Benchmark for C7H13NO2 (P-1)

Volume
- calculated, r²SCAN+rVV10: 7.43 Å³/atom
- lab: 8.07 Å³/atom (293 K, diffraction)